Calculated properties

Crystal, Symmetry, System, Method, Remark, Result, lab value
Mg3Pd, P63cm, -, r2SCAN meta-GGA, -, volume 19.2 Å³ per atom, "volume = 19.39 Å³/atom (293 K, diffraction)"
K₂ScP₂S₇, "P1̄, #2", -, r2SCAN+rVV10, -, hole mass (at 8° from [10−1]) 2.7 m_e; hole mass (at 30° from a) 4.2 m_e; hole mass (at 6° from b) 7.7 m_e, -
Pd₂Pt₅Si₃, "Cmc2₁, #36", -, r2SCAN meta-GGA, -, plasma frequency 3.44 eV; rms Fermi velocity 4.18 ×10⁵ m/s; resistivity times mean free path 19.3 ×10⁻¹⁶ Ω m²; lowest plasma frequency 2.65 eV; highest plasma frequency 3.95 eV; resistivity times mean free path along best axis 14.6 ×10⁻¹⁶ Ω m², -
TaMo₇, "P4/mmm, #123", -, r2SCAN meta-GGA, "metallic, and in good metals electrons carry most of the heat", electronic thermal conductivity by Wiedemann Franz at 300 K 110 W/(m K); bulk over shear modulus 2.18; longitudinal sound speed 6.19 km/s; transverse sound speed 3.30 km/s; mean sound speed 3.69 km/s; Debye temperature 437 K; minimum lattice thermal conductivity 1.1 W/(m K), -
La₃CuZn₂, "Cmmm, #65", -, r2SCAN meta-GGA, -, nearest neighbours (La–Cu) 3.13 Å; nearest neighbours (La–Zn) 3.19 Å, -
K2InCl4F, P4/mmm, -, r2SCAN+rVV10, -, energy of formation -2.16 eV per atom, -
CsTaOCl₄, "C2, #5", -, r2SCAN+rVV10, -, calculated least direct gap with spin-orbit coupling 3.44 eV, -
AgInS₂, "Pna2₁, #33", -, r2SCAN meta-GGA, -, shear modulus 14.9 GPa; Young's modulus 41.3 GPa; Poisson ratio 0.38; density 4.83 g/cm³; hydrostatic bulk modulus 58.0 GPa; universal anisotropy index 0.24, "AgInS2 (chalcopyrite, I-42d): density = 5 g/cm³ (low-temperature form), bulk modulus = 54.1 GPa"
CrFeCoAl, F-43m, -, r2SCAN meta-GGA, -, states at the Fermi level 0.15 per eV per atom, -
Ru2Ir, Cmcm, 99Ru Mössbauer spectrum, r2SCAN meta-GGA, -, mean isomer shift against Ru metal -0.08 mm/s, -
Y5Ru4Si14, P21/c, -, r2SCAN meta-GGA, -, volume 17.4 Å³ per atom, -
Y₂Co₂Zn, "P4/mbm, #127", -, r2SCAN meta-GGA, -, states at the Fermi level 0.84 per eV per atom, -
TaMoN, "P4/nmm, #129", -, r2SCAN meta-GGA, -, interband ε2 (0.5 eV) 9.3; interband ε2 (0.75 eV) 7.6; interband ε2 (1 eV) 9.1; interband ε2 (1.25 eV) 25; interband ε2 (1.5 eV) 33; interband ε2 (2 eV) 18, -
Co₃Ni₄Ir, "C2/m, #12", -, r2SCAN meta-GGA, -, net moment 1.14 μB per atom, -
CoAl₂O₄, "Fd3̄m, #227", -, r2SCAN+U, -, energy above hull 0.0 meV/atom; density 4.41 g/cm³, density = 4.37 g/cm³ (293 K)
BaHgGa₂Cl₈, "R3̄, #148", -, r2SCAN+rVV10, -, "electrons per atom (filled shells, Ba 5p) 6.0; band centre from the valence band top (filled shells, Ba 5p) -13.15 eV; electrons per atom (filled shells, Hg 5d) 10; band centre from the valence band top (filled shells, Hg 5d) -3.85 eV; electrons per atom (filled shells, Ga 4s) 0.8; band centre from the valence band top (filled shells, Ga 4s) -9.74 eV", -
RaCmCl₅, "C2/c, #15", -, r2SCAN+rVV10 shifted to the HSE06 gap, -, onset of direct absorption at 1 per μm 5.60 eV; calculated onset above band gap 0.19 eV; onset of direct absorption at 10 per μm 5.99 eV; direct absorption at 589 nm 0.00 per μm; efficiency of an ideal solar cell 0.5 μm thick by direct absorption 0.0 %, -
YSc4S6, Cmcm, -, r2SCAN meta-GGA, "metallic, and in good metals electrons carry most of the heat", bulk over shear modulus 1.75; longitudinal sound speed 6.59 km/s; transverse sound speed 3.75 km/s; mean sound speed 4.17 km/s; Debye temperature 463 K; minimum lattice thermal conductivity 1.1 W/(m K), -
Sc₃NiRh₂In₃, "P6̄2m, #189", -, r2SCAN meta-GGA, -, field gradient Vzz (Sc) 2.08 ×10²¹ V/m²; field gradient's asymmetry (Sc) 0.14; quadrupole coupling size (Sc) 11.1 MHz; highest NQR line (Sc) 2.37 MHz; field gradient Vzz (Ni) 3.37 ×10²¹ V/m²; field gradient's asymmetry (Ni) 0.00, -
C₁₂H₁₄N₂O₇S, "P1̄, #2", -, r2SCAN+rVV10 shifted to the HSE06 gap, -, refractive index at long wavelengths 1.76; electronic permittivity 3.10; refractive index at 589 nm 1.81; birefringence at long wavelengths 0.395; birefringence at 589 nm 0.458; Abbe number 18, -
AgSeH, "Aem2, #39", -, r2SCAN+rVV10, -, hole mass (along b) 0.28 m_e; hole mass (along c) 0.54 m_e; hole mass (along a) 1.0 m_e, -
BiNiIn2S6, P21/m, -, r2SCAN+rVV10, -, energy above hull 127 meV/atom; cohesive energy 3.62 eV/atom; density 4.80 g/cm³; formation energy with spin-orbit coupling -0.470 eV/atom, -
YCuS2, R-3m, -, HSE06 hybrid DFT, -, calculated band gap 2.96 eV, -
La3CS2, C2/c, -, r2SCAN meta-GGA, -, plasma frequency 3.25 eV; rms Fermi velocity 5.68 ×10⁵ m/s; resistivity times mean free path 27.1 ×10⁻¹⁶ Ω m²; lowest plasma frequency 2.95 eV; highest plasma frequency 3.48 eV; resistivity times mean free path along best axis 23.1 ×10⁻¹⁶ Ω m², -